Simulation summary

[LAK] Al₅InN₆ [P2/m], neutral missing Al atom (VAl) (site 3 of 3), 24-atom simulation cell: theoretical largest eigenvalue gap in the neighborhood of the Fermi level = 3.422 eV, theoretical HOMO-LUMO energy gap ΔE_HL = 0.000 eV
[DFT (PBE)] LuYTa2O8 [P2]: theoretical largest eigenvalue gap in the neighborhood of the Fermi level = 4.112 eV, theoretical HOMO-LUMO energy gap ΔE_HL = 4.112 eV
[HSE06+D3(BJ)-ATM] HfZrTi₂O₈ [P2]: theoretical largest eigenvalue gap in the neighborhood of the Fermi level = 4.396 eV, theoretical HOMO-LUMO energy gap ΔE_HL = 4.396 eV
[hybrid DFT (HSE06)] sulvanite-type Cu3TaS4 [P-43m], Cl substituting for S, 12.5% Cl (remark: doubtful: a missing or small moment may come from starting with too little spin, or none): theoretical largest eigenvalue gap in the neighborhood of the Fermi level = 2.133 eV, theoretical HOMO-LUMO energy gap ΔE_HL = 0.000 eV, M_tot per cell = 0.000 Bohr magnetons, maximum local spin moment = 0.000 Bohr magnetons [experiment: undoped Cu3TaS4 (sulvanite, P-43m): band gap 2.75 eV]
[DFT-LDA] Na3AgO2 [Ibam]: theoretical largest eigenvalue gap in the neighborhood of the Fermi level = 1.128 eV, theoretical HOMO-LUMO energy gap ΔE_HL = 1.128 eV
[DFT (PBEsol)] K₂Be₂AsP [P6̄m2], Ge substitutional on As (GeAs), substitution level 1/4 (remark: doubtful: the moment doesn't fit the electron count, so bands are partly filled on this k-mesh): theoretical largest eigenvalue gap in the neighborhood of the Fermi level = 0.271 eV, theoretical HOMO-LUMO energy gap ΔE_HL = 0.000 eV
[GFN1-xTB (tight binding)] Mo₂SSe₃ [P6̄m2], P substitutional on S (PS), substitution level 1/6 (remark: doubtful: it relaxed to a cell whose proportions differ from the given one's by over 8%): theoretical largest eigenvalue gap in the neighborhood of the Fermi level = 0.628 eV, theoretical HOMO-LUMO energy gap ΔE_HL = 0.000 eV
[DFT (r2SCAN)] Al₂AsSb [R3m], Sn substitutional on Sb (SnSb), substitution level 1/7: theoretical largest eigenvalue gap in the neighborhood of the Fermi level = 0.634 eV, theoretical HOMO-LUMO energy gap ΔE_HL = 0.000 eV
[LAK] InTe [P6₃/mmc], biaxially strained by -1.2% in the (0001) plane: theoretical largest eigenvalue gap in the neighborhood of the Fermi level = 0.761 eV, theoretical HOMO-LUMO energy gap ΔE_HL = 0.761 eV [experiment: InTe (P63/mmc): band gap 1.8 eV (film, 2 layers, scanning tunnelling spectroscopy)]
[HSE06@PBE] CdZn₅S₆ [P3m1]: theoretical largest eigenvalue gap in the neighborhood of the Fermi level = 2.748 eV, theoretical HOMO-LUMO energy gap ΔE_HL = 2.748 eV
[DFT (PBE)] Na₂CO₃ [C2/m]: theoretical largest eigenvalue gap in the neighborhood of the Fermi level = 4.103 eV, theoretical HOMO-LUMO energy gap ΔE_HL = 4.103 eV
[HSE06@PBE] 4H-ZnS, neutral missing S atom (VS) (site 2 of 2), +1.6% biaxial strain in the (0001) plane, 32-atom supercell: theoretical largest eigenvalue gap in the neighborhood of the Fermi level = 2.220 eV, theoretical HOMO-LUMO energy gap ΔE_HL = 2.220 eV [experiment: undoped ZnS (4H, P63mc): band gap 3.85 eV]
[hybrid DFT (HSE06)] Ba₂ZrSnO₆ [P4/mmm], In substitutional on Zr (InZr), substitution level 1/4: theoretical largest eigenvalue gap in the neighborhood of the Fermi level = 4.565 eV, theoretical HOMO-LUMO energy gap ΔE_HL = 0.000 eV [experiment: undoped BaZr0.5Sn0.5O3 (alloy, Pm-3m): band gap 4.2 eV (UV-vis diffuse reflectance at room temperature)]
[PBE+D3] MgCdZnO₃ [P3m1], neutral missing Zn atom (VZn), 24-atom simulation cell: theoretical largest eigenvalue gap in the neighborhood of the Fermi level = 0.822 eV, theoretical HOMO-LUMO energy gap ΔE_HL = 0.046 eV
[PBE0@PBE] MgZn₅O₆ [P31m], neutral Mg-on-Zn antisite defect (MgZn) (site 2 of 2), 36-atom simulation cell: theoretical largest eigenvalue gap in the neighborhood of the Fermi level = 3.706 eV, theoretical HOMO-LUMO energy gap ΔE_HL = 3.706 eV
[hybrid DFT (HSE06)] tetragonal HfO₂, La substitutional on Hf (LaHf), substitution level 1/8: theoretical largest eigenvalue gap in the neighborhood of the Fermi level = 5.787 eV, theoretical HOMO-LUMO energy gap ΔE_HL = 0.000 eV, M_tot per cell = 1 Bohr magnetons, maximum local spin moment = 0.105 Bohr magnetons [experiment: undoped HfO2 (phase not stated): band gap 5.65 eV (300 K)]